{"formula": "SnHgPbS3", "sg": "P3m1, no. 156", "xc": "PET-OMAD-S (machine-learned potential)", "remark": "without LO-TO splitting", "highest Γ-point phonon frequency [cm^-1]": 219}
{"formula": "Ir7Cr", "sg": "Fm-3m, no. 225", "xc": "r2SCAN", "remark": "doubtful; without LO-TO splitting", "highest Γ-point phonon frequency [cm^-1]": 212}
{"formula": "rock-salt InN", "sg": "Fm-3m", "xc": "PBEsol", "remark": "without LO-TO splitting", "highest Γ-point phonon frequency [cm^-1]": 278, "experiment": "InN (F-43m): highest zone-centre phonon 457 cm⁻¹ (film, Raman scattering)"}
{"formula": "Bi2Sr3Se4Te2", "sg": "R-3m, no. 166", "xc": "rVV10", "remark": "without LO-TO splitting", "highest Γ-point phonon frequency [cm^-1]": 184}
{"formula": "ordered ZnIn1.5Al0.5O4", "sg": "R-3m, no. 166", "xc": "SevenNet-l3i5+D3(BJ) (machine-learned potential)", "remark": "without LO-TO splitting", "highest Γ-point phonon frequency [cm^-1]": 610}
{"formula": "In7NAs3Bi3", "sg": "R3m, no. 160", "xc": "MACE-MPA-0 (machine-learned potential)", "remark": "without LO-TO splitting", "highest Γ-point phonon frequency [cm^-1]": 468}
{"formula": "AuV", "sg": "P4/mmm, no. 123", "xc": "PET-OMat-S (machine-learned potential)", "remark": "without LO-TO splitting", "highest Γ-point phonon frequency [cm^-1]": 197}
{"formula": "KGeO", "sg": "I4/mmm, no. 139", "xc": "MACE-MPA-0 (machine-learned potential)", "remark": "without LO-TO splitting", "highest Γ-point phonon frequency [cm^-1]": 671}
{"formula": "LaDyNi4Ga2", "sg": "P-6m2", "xc": "PET-OMat-S (machine-learned potential)", "remark": "without LO-TO splitting", "highest Γ-point phonon frequency [cm^-1]": 239}
{"formula": "MoBa3S6", "sg": "C2/m, no. 12", "xc": "PET-MAD-S 1.6 (machine-learned potential)", "remark": "without LO-TO splitting", "highest Γ-point phonon frequency [cm^-1]": 404}
{"formula": "Cu3PbO2Se2", "sg": "Fmm2, no. 42", "xc": "PBEsol", "remark": "without LO-TO splitting", "highest Γ-point phonon frequency [cm^-1]": 631}
{"formula": "Al5GaP5N", "sg": "P3m1, no. 156", "xc": "PET-OMat-S (machine-learned potential)", "remark": "without LO-TO splitting", "highest Γ-point phonon frequency [cm^-1]": 580}
{"formula": "PtPdCo6Zr8", "sg": "P2/m, no. 10", "xc": "EAM (force field)", "remark": "without LO-TO splitting", "highest Γ-point phonon frequency [cm^-1]": 240}
{"formula": "MoBaSe3", "sg": "Pm-3m, no. 221", "xc": "PBEsol", "remark": "without LO-TO splitting", "highest Γ-point phonon frequency [cm^-1]": 224}
{"formula": "Mg2Zn4SeTe5", "sg": "P3m1", "xc": "PBEsol", "remark": "without LO-TO splitting", "highest Γ-point phonon frequency [cm^-1]": 298}
{"formula": "Mo3V", "sg": "Fm-3m, no. 225", "xc": "SG4", "remark": "without LO-TO splitting", "highest Γ-point phonon frequency [cm^-1]": 282}